Calculated properties

We ran PET-MAD-S 1.6 (machine-learned potential) on Cu₃Ni₃In₂Sb₂ (No. 25) ((001) biaxial strain, ε = -3.6%) and found that its atomic volume is 16 Å^3/atom.

We ran GW (G₀W₀@PBE) on AlTaO₄ (No. 115) and found that its theoretical band gap is 4.6 eV.

When a nanosheet of WNbS₄ is calculated with revPBE, the work function is 5.8 eV.

We ran GGA-PBEsol on NbWMo (No. 156) (remark: doubtful: the average over energy may be far from the value at the Fermi level itself, and can even change the other way) and found that its density of states within about 0.2 eV of the Fermi energy is 0.489 states/eV per atom.

When NiCuSn8 (C222) is calculated with RPBE (remark: doubtful: it includes the strain energy of another functional's geometry), the ΔHf is 0.0 eV per atom.

When SnSi₂O₆ (No. 5) is calculated with PET-OMat-S (machine-learned potential), the atomic volume is 15 Å^3/atom.

We ran GGA-PBEsol on Zr2Ge2TeO (P4mm) (at 7.5 GPa) and found that its theoretical band gap is 0.0 eV.

When GeSi5C6 (P3m1) (on the lattice of SnSi5C6) is calculated with optB86b-vdW, the harmonic mean of the directional hole effective masses is 0.587 m_0.

When TaVCN (No. 25) is calculated with GGA-PBE, the density of states within about 0.2 eV of the Fermi energy is 0.677 states/eV per atom.

When NaHHf₂O₅ (No. 8) is calculated with HSEsol, the theoretical minimum direct band gap is 4.406 eV.

We ran r2SCAN meta-GGA on hcp Pd (applied [1-100]–[0001] shear of +6.75%) and found that its density of states within about 0.2 eV of the Fermi energy is 2.174 states/eV per atom, its mean Fermi velocity ⟨vF⟩ is 2.377 10⁵ m/s, its strain energy per atom is 5.867 meV atom⁻¹ and its τ is 1.660 GPa.

When CuSnF₆ (No. 148) is calculated with GGA-PBE, the D_calc is 4.246 g/cm3, the mean NN distance is 2.012 Å, the length of lattice vector a is 5.356 Å, the lattice constant c is 13.99 Å and the mean Cu-site bond distance (CN = 6) is 2.031 Å. In the lab, it shows a = 5.13, c = 13.82 Å (diffraction).

When aluminate sodalite Cd₄Al₆O₁₂S (-3% axial strain in the [111] direction) is calculated with PET-OMat-S+D3(BJ) (machine-learned potential), the strain energy per atom is 4.057 meV atom⁻¹ and the σ (uniaxial, tension positive) is -2.725 GPa.

We ran GGA-PBEsol on SrMg₂N₂ (No. 99) (-1.5% axial strain in the [100] direction) and found that its theoretical minimum direct band gap is 1.393 eV.

We ran CHGNet 0.3.0 (machine-learned potential) on Sr2HfZrO6 (I4/m) (-1.5% biaxial strain in the (001) plane) and found that its strain energy per atom is 4.865 meV atom⁻¹ and its average in-plane stress (tensile positive) is -3.887 GPa.

When PbLaFe₂O₆ (No. 155) is calculated with AM05, the density of states within about 0.2 eV of the Fermi energy is 0.361 states/eV per atom, the spin polarization near EF is -51.66 % and the maximum local spin moment is 2.686 μB.

We ran r2SCAN meta-GGA on CaLaV₂O₆ (No. 4) and found that its magnetic moment per atom is 0.0 μ_B/atom.

We ran r2SCAN meta-GGA on NiSe (P42/mmc) (remark: doubtful: the average over energy may be far from the value at the Fermi level itself, and can even change the other way) and found that its density of states within about 0.2 eV of the Fermi energy is 0.526 states/eV per atom.

We ran r2SCAN meta-GGA on TaPt₃ (No. 221) and found that its ΔHf is -0.6 eV per atom.

We ran GGA-PBEsol on TaCoAl (Cmmm) and found that its ΔHf is -0.2 eV per atom.

We ran GW (G₀W₀@PBEsol) on TiPtSi (No. 216) ((001) biaxial strain, ε = -2.4%) and found that its theoretical minimum direct band gap is 2.256 eV.

We ran GGA-PBE on BaGa₂As₂ (No. 14) and found that its shortest As–neighbor distance in the first coordination shell is 2.554 Å and its longest center-to-vertex distance in the As coordination polyhedron is 2.610 Å.

We ran GGA-PBEsol on InGa₃Al₂N₆ (No. 8) ((010) biaxial strain, ε = +3%) and found that its theoretical band gap is 1.2 eV.

When HgZn₃SeSTe₂ (No. 8) is calculated with GGA-PBE, the D_calc is 5.827 g/cm3, the mean NN distance is 2.515 Å, the length of lattice vector a is 8.537 Å, the unit-cell parameter b is 8.502 Å, the lattice constant c is 5.991 Å and the cell angle beta (conventional cell) is 90.07 deg.

We ran GGA-PBE on Ti₃Ir₃Ge₂Si (No. 143) and found that its atomic volume is 15 Å^3/atom.

We ran rev-vdW-DF2 on WPt₃SSe₇ (No. 156) and found that its density of states within about 0.4 eV of the Fermi energy is 0.332 states/eV per atom.

We ran GGA-PBEsol on Na₃NbO₈ (No. 121) and found that its lowest zone-center optical phonon frequency (negative if imaginary) is -58.48 cm⁻¹, its relative permittivity εr (electronic contribution, averaged over directions) is 2.908, its long-wavelength refractive index n∞ averaged over polarisation directions is 1.705 and its extraordinary minus ordinary refractive index is 0.048.

When Zintl phase NaIn is calculated with GGA-PBE (remark: without LO-TO splitting), the ω_max(Γ) is 162 cm⁻¹.

We ran GGA-PBEsol on ZnGe₄S₅ (No. 139) and found that its atomic volume is 19 Å^3/atom.

When CsCl-type AlRu is calculated with GGA-PBE, the density of states within about 0.2 eV of the Fermi energy is 0.786 states/eV per atom and the mean Fermi velocity ⟨vF⟩ is 5.606 10⁵ m/s.

We ran DFT-LDA on GdRu₂ (No. 227) ((001) biaxial strain, ε = -2.4%) and found that its D_calc is 11.79 g/cm3, its mean NN distance is 2.712 Å, its shortest Gd–neighbor distance in the first coordination shell is 3.019 Å, its longest center-to-vertex distance in the Gd coordination polyhedron is 3.207 Å and its out-of-plane strain ε⊥ for the (001) orientation is 4.278 %.

When WMoS4 (P-6m2) is calculated with GFN1-xTB (tight binding) (remark: doubtful: it relaxed to a cell whose proportions differ from the given one's by over 8%), the theoretical band gap is 0.9 eV. Measurements on WMoS4 (alloy, P63/mmc) find a band gap of 1.4 eV (photoluminescence at ambient conditions).